DFT results

## marcasite-type CrSb2
HSE06+D3 results
remark: D3 may have made this false
calculated band gap: 0.00 eV
experiment: band gap 0.1 eV (single crystal, activated resistivity)

## zinc-blende ZnS (space group No. 216)
BLYP results
bulk modulus: 60 GPa
experiment: bulk modulus 77.1 GPa (sphalerite, 298 K, adiabatic, from single-crystal constants)

## pyrite-type NiS2 (space group No. 205)
LDA results
volume: 13.6 Å³ per atom
experiment: volume 15.32 Å³/atom (295 K, diffraction)

## hexagonal Sn3 Zr5 (space group No. 193)
rVV10 results
volume: 23.2 Å³ per atom

## Cr2SiO4 (space group Fddd)
PBE results
formation energy: -1.94 eV per atom

## monoclinic S3 Sn1 Tl2 (space group No. 12)
revPBE+D3 results
remark: D3 may have made this false
calculated band gap: 1.11 eV
experiment: band gap 1.44 eV (indirect)

## olivine-type BeAl2O4
r²SCAN0 results
formation energy: -3.31 eV per atom
experiment: formation enthalpy -2301 kJ/mol (298 K, Kubaschewski's thermochemical tables)

## fcc Ir
rev-vdW-DF2 results
elastic constant C33: 606 GPa
elastic constant C44: 265 GPa
elastic constant C66: 265 GPa
experiment: C44 268.82 GPa (single crystal, 298 K)

## BaEr2CuO5 (space group Pnma)
B3LYP results
lattice constant a: 12.170 Å
lattice constant b: 5.669 Å
lattice constant c: 7.208 Å
experiment: a = 12.142, b = 5.646, c = 7.107 Å (diffraction, on the paper's own axes)

## chalcopyrite CuAlSe2
vdW-DF-cx results
lattice constant a: 5.590 Å
lattice constant c: 11.055 Å
experiment: a = 5.606, c = 10.901 Å (chalcopyrite)

## B1 MgO
r²SCAN+rVV10 results
remark: without LO-TO splitting
highest zone-center phonon: 406 cm⁻¹
experiment: highest zone-centre phonon 396 cm⁻¹ (rocksalt, single crystal, 300 K, infrared spectroscopic ellipsometry)

## cubic B6 Y1 (space group No. 221)
r²SCAN+rVV10 results
volume: 9.7 Å³ per atom